Crystal  Space group  System  Method  Remark  Result  expt.
tetragonal silver indium disulfide  -  -  BLYP  -  theoretical widest gap near the Fermi level 0.390 eV; theoretical gap between filled and empty levels 0.390 eV  band gap 1.87 eV (300 K)
LiZnCl3  -  neutral chlorine vacancy (4-fold site) in a sheet, 40 atoms per supercell  HSE06 hybrid DFT  -  theoretical widest gap near the Fermi level 3.231 eV; theoretical gap between filled and empty levels 1.850 eV; net spin moment of the cell 1 μB; largest spin moment on one atom 0.225 μB  -
Rb4PbBr6  R-3c  -  BLYP  -  theoretical widest gap near the Fermi level 3.945 eV; theoretical gap between filled and empty levels 3.945 eV  -
In4Ga3P6As  Imm2  -  HSE06 hybrid DFT  -  theoretical widest gap near the Fermi level 1.563 eV; theoretical gap between filled and empty levels 1.563 eV  -
MgHg3Zn2Te6  P3m1  neutral Hg interstitial, 36-atom cell  HSE06 hybrid DFT  -  theoretical widest gap near the Fermi level 0.513 eV; theoretical gap between filled and empty levels 0.513 eV  -
CoGeTe  Pbca  neutral tellurium antisite on the cobalt site, 24 atoms per supercell  M06-SX  doubtful: a missing or small moment may come from starting with too little spin, or none  theoretical widest gap near the Fermi level 0.307 eV; theoretical gap between filled and empty levels 0.000 eV; net spin moment of the cell 0.000 μB; largest spin moment on one atom 0.001 μB  undoped CoGeTe (orthorhombic, Pbca): band gap 0.6 eV (approximate)
PbSiO3  P2/c  -  HSE06 hybrid DFT  -  theoretical widest gap near the Fermi level 4.235 eV; theoretical gap between filled and empty levels 4.235 eV  -
cupric molybdate-III  P-1  arsenic on the copper site, site fraction 1/4  HSE06 hybrid DFT  not the ground state; doubtful  theoretical widest gap near the Fermi level 0.476 eV  -
rock-salt MgSe  Fm-3m  Sn substituting for Mg, 1 in 27  HSE06 hybrid DFT  -  theoretical widest gap near the Fermi level 2.189 eV; theoretical gap between filled and empty levels 2.189 eV  undoped MgSe (zinc blende, F-43m): band gap 4.05 eV (300 K)
NaCa2TlI6  Amm2  selenium on the iodine site (site 1 of 4), site fraction 1/18  DFT (PBEsol)  doubtful: the moment doesn't fit the electron count, so bands are partly filled on this k-mesh  theoretical widest gap near the Fermi level 2.887 eV; theoretical gap between filled and empty levels 0.000 eV  -
HfFe4Ge6  I-42m  tantalum on the hafnium site, site fraction 1/4  r2SCAN meta-GGA  -  theoretical widest gap near the Fermi level 0.288 eV; theoretical gap between filled and empty levels 0.000 eV  -
BeCd3Te4  I-42m  copper on the cadmium site (site 1 of 2), site fraction 1/15  DFT (PBEsol)  -  theoretical widest gap near the Fermi level 1.153 eV; theoretical gap between filled and empty levels 0.000 eV  -
CuZnP2O7  C2  neutral phosphorus vacancy, 33 atoms per supercell  r2SCAN+D4  -  theoretical widest gap near the Fermi level 2.893 eV; theoretical gap between filled and empty levels 0.366 eV  -
delafossite copper(I) gallium oxide  -  niobium on the gallium site, 14.3% Nb doping  HSE06 hybrid DFT  -  theoretical widest gap near the Fermi level 1.774 eV; theoretical gap between filled and empty levels 0.573 eV  undoped CuGaO2 (R-3m): band gap 2.55 eV (powder, optical absorption)
AgAlSnSe4  Imma  neutral aluminum antisite on the silver site, 28 atoms per supercell  HSE06 hybrid DFT  -  theoretical widest gap near the Fermi level 0.323 eV; theoretical gap between filled and empty levels 0.000 eV  undoped AgAlSnSe4 (tetragonal): band gap 1.85 eV
Cs4RbCuO2Se  P4/mmm  -  r2SCANh  -  theoretical widest gap near the Fermi level 1.808 eV; theoretical gap between filled and empty levels 1.808 eV  -
SrMg2H6  P-31m  -  r2SCAN meta-GGA  -  theoretical widest gap near the Fermi level 3.376 eV; theoretical gap between filled and empty levels 3.376 eV  -
Ba2Ca2PBiO  I4mm  neutral calcium self-interstitial, 35 atoms per supercell  HSE06 hybrid DFT  doubtful: the moment doesn't fit the electron count, so bands are partly filled on this k-mesh  theoretical widest gap near the Fermi level 0.703 eV; theoretical gap between filled and empty levels 0.000 eV; net spin moment of the cell 1.5 μB; largest spin moment on one atom 0.115 μB  -
rhombohedral tetraaluminium tricarbide  R-3m  iridium on the aluminum site (4-fold site), site fraction 1/36  DFT-LDA  -  theoretical widest gap near the Fermi level 0.610 eV; theoretical gap between filled and empty levels 0.610 eV  undoped Al4C3 (R-3m): band gap 3.0 eV (approximate value)
Li2CaBr4  C2/m  -  mBEEF  -  theoretical widest gap near the Fermi level 5.868 eV; theoretical gap between filled and empty levels 5.868 eV  -
Mg2Cd3S5  R3m  Li substituting for Mg (site 1 of 2), 1 in 8  HSE06 hybrid DFT  -  theoretical widest gap near the Fermi level 2.691 eV; theoretical gap between filled and empty levels 0.000 eV  -
InGa2AlAs4  I-4  neutral Ga-on-Al antisite, 32-atom cell  DSH  -  theoretical widest gap near the Fermi level 1.535 eV; theoretical gap between filled and empty levels 1.535 eV  -
RuSbP  Pmn21  -  B1WC  -  theoretical widest gap near the Fermi level 0.857 eV; theoretical gap between filled and empty levels 0.857 eV  -
CdS (cadmium monosulfide)  P1  neutral sulfur vacancy (site 2 of 6), 36 atoms per supercell  HISS  -  theoretical widest gap near the Fermi level 2.579 eV; theoretical gap between filled and empty levels 2.579 eV  undoped CdS (phase not stated): band gap 2.43 eV (298 K, direct, bulk value)
wolframite-type magnesium wolframate  P2/c  strontium on the magnesium site, 25% Sr doping  DD-PBE0  -  theoretical widest gap near the Fermi level 5.705 eV; theoretical gap between filled and empty levels 5.705 eV  undoped MgWO4 (P2/c): band gap 4.95 eV (77 K, excitation threshold of thermally stimulated luminescence)
AgCuHgSiSe4  I-4  gold on the mercury site, site fraction 1/4  HSE06 hybrid DFT  -  theoretical widest gap near the Fermi level 0.625 eV; theoretical gap between filled and empty levels 0.000 eV  -
BaAgSbSe3  P21/m  -  PBEsol+D3(BJ)  -  theoretical widest gap near the Fermi level 0.517 eV; theoretical gap between filled and empty levels 0.517 eV  -
Li3TaO4 (trilithium tantalate)  P2/c  zinc on the lithium site (site 3 of 3), site fraction 1/12  HSE06 hybrid DFT  -  theoretical widest gap near the Fermi level 4.684 eV; theoretical gap between filled and empty levels 0.262 eV; net spin moment of the cell 1 μB; largest spin moment on one atom 0.224 μB  undoped Li3TaO4 (alloy, Fm-3m): band gap 4.65 eV
Rb2TeO2F4  I4/m  barium on the rubidium site, site fraction 1/8  r2SCAN meta-GGA  -  theoretical widest gap near the Fermi level 3.713 eV; theoretical gap between filled and empty levels 0.000 eV  -
Pb3SnSSe3  Pmm2  -  HSE06 hybrid DFT  -  theoretical widest gap near the Fermi level 0.381 eV; theoretical gap between filled and empty levels 0.381 eV  -
Ca2SnO4  Pbam  Hf substituting for Ca, 1 in 8  r2SCAN meta-GGA  -  theoretical widest gap near the Fermi level 1.895 eV; theoretical gap between filled and empty levels 0.968 eV  undoped Ca2SnO4 (Pbam): band gap 5.05 eV
Al6N2P3As  Cm  O substituting for N (site 1 of 2), 1 in 6  HISS  doubtful  theoretical widest gap near the Fermi level 0.872 eV  -